Computed values

Q: What does DFT (LDA) give for BaCu4Sr2 (space group #71) (in the unit cell of BaSr2Ag4)?
A: The D(E) averaged from about 0.2 eV below to about 0.2 eV above EF is 0.523 states/eV per atom.

Q: What does DFT-PBEsol give for Pd2Tl3Y (space group #191)?
A: The D(E) averaged from about 0.2 eV below to about 0.2 eV above EF is 0.455 states/eV per atom, the Voigt–Reuss–Hill shear modulus is 30.42 GPa, the Young's modulus (Voigt–Reuss–Hill average) is 81.86 GPa, the elastic constant C11 is 114.0 GPa, the elastic constant C12 is 67.63 GPa and the elastic constant C13 is 71.19 GPa.

Task: estimate the DFT (LDA) result for Ba2CoAu (space group R3m).
Answer: D(E) averaged from about 0.2 eV below to about 0.2 eV above EF 1.477 states/eV per atom, spin polarisation near the Fermi level -45.17 % and maximum local spin moment 1.177 Bohr magnetons

Q: What does SG4 give for WMo2Si2C5 (space group R3m)?
A: The D(E) averaged from about 0.2 eV below to about 0.2 eV above EF is 0.459 states/eV per atom.

Q: What does hybrid DFT (HSE06) give for CdPt2Sc (space group #123) (in the unit cell of ScPt2Zn)?
A: The D(E) averaged from about 0.2 eV below to about 0.2 eV above EF is 0.183 states/eV per atom and the average vF is 10.85 10⁵ m/s.

Task: estimate the hybrid DFT (HSE06) result for CoFe2Ni4Pd (space group #123) (in the unit cell of Fe2PtPdNi4).
Answer: D(E) averaged from about 0.2 eV below to about 0.2 eV above EF 0.278 states/eV per atom, spin polarisation near the Fermi level -43.34 % and maximum local spin moment 3.609 Bohr magnetons

Q: What does hybrid DFT (HSE06) give for Ga2Mg2Sn3 (space group #2) (in the unit cell of In2Ga2Sn3)?
A: The D(E) averaged from about 0.2 eV below to about 0.2 eV above EF is 0.425 states/eV per atom.

Q: What does vdW-DF3-opt2 give for P (space group Im-3m)?
A: The D(E) averaged from about 0.2 eV below to about 0.2 eV above EF is 0.482 states/eV per atom, the average vF is 15.62 10⁵ m/s and the total energy with respect to the R-3m structure is 615.3 meV/atom.

Q: What does MS0 give for AlMg (space group #12) (in the unit cell of MgGa)?
A: The D(E) averaged from about 0.2 eV below to about 0.2 eV above EF is 0.427 states/eV per atom.

Task: estimate the optB88-vdW result for TiGe3 (space group Cmcm).
Answer: D(E) averaged from about 0.2 eV below to about 0.2 eV above EF 0.387 states/eV per atom

Task: estimate the DFT (LDA) result for a freestanding sheet of NbSe4Sn (in-plane strain: +3%, biaxial).
Answer: D(E) averaged from about 0.2 eV below to about 0.2 eV above EF 0.537 states/eV per atom

Q: What does PBEsol+SOC give for MnSn2 (manganese distannide) (space group #139) (remark: not the ground state)?
A: The D(E) averaged from about 0.2 eV below to about 0.2 eV above EF is 0.817 states/eV per atom, the maximum local spin moment is 3.281 Bohr magnetons and the maximum absolute local orbital moment is 0.049 Bohr magnetons.
Experiment gives MnSn2 (I4/mcm) an ordered moment of 2.33 μB (for Mn, neutron diffraction).